Li<sub>4</sub>UO<sub>5</sub> (I4/m) by r²SCAN+rVV10 -> volume 9.8 Å3/atom
LuZn<sub>8</sub>Co<sub>15</sub>S<sub>32</sub> (R3m) by r2SCAN -> volume 16.2 Å3/atom
Cs<sub>10</sub>Ge<sub>4</sub>Te<sub>3</sub> (R3m) by r²SCAN+rVV10 -> volume 46.6 Å3/atom
KSc<sub>21</sub>Te<sub>32</sub> (P2/m) by r²SCAN+rVV10 -> volume 31.3 Å3/atom
Sc<sub>4</sub>Hf<sub>6</sub>RuC<sub>8</sub> (P2/m) by r2SCAN -> volume 14.1 Å3/atom
brannerite-type zinc metavanadate by r²SCAN+U -> volume 11.1 Å3/atom [experiment: ZnV2O6 (C2): volume = 11.07 Å³/atom (diffraction)]
NiIn<sub>3</sub> (P4/nmm) by r2SCAN -> volume 21.6 Å3/atom
Ta<sub>2</sub>WC<sub>2</sub> (Immm) by r2SCAN -> volume 12.3 Å3/atom
h-yttrium manganite (P6<sub>3</sub>cm) by r²SCAN+U -> volume 12.4 Å3/atom [experiment: volume = 12.49 Å³/atom (diffraction)]
Ra<sub>2</sub>CdO<sub>3</sub> (Pnma) by r²SCAN+rVV10 -> volume 19.5 Å3/atom
TiWC2 (R3m) by r2SCAN -> volume 10.3 Å3/atom
Ta6Ir7Ge2As5 (P1) by r2SCAN -> volume 18.6 Å3/atom
HfFe (Pm-3m) by r2SCAN -> volume 15.4 Å3/atom
Mg(CN)<sub>2</sub> (P-43m) by r2SCAN -> volume 23.8 Å3/atom
MgCd<sub>3</sub>I<sub>8</sub> (P6<sub>3</sub>mc) by HSE06+D3 -> volume 33.7 Å3/atom
Ac2AsP (R-3m) by r²SCAN+rVV10 -> volume 32.0 Å3/atom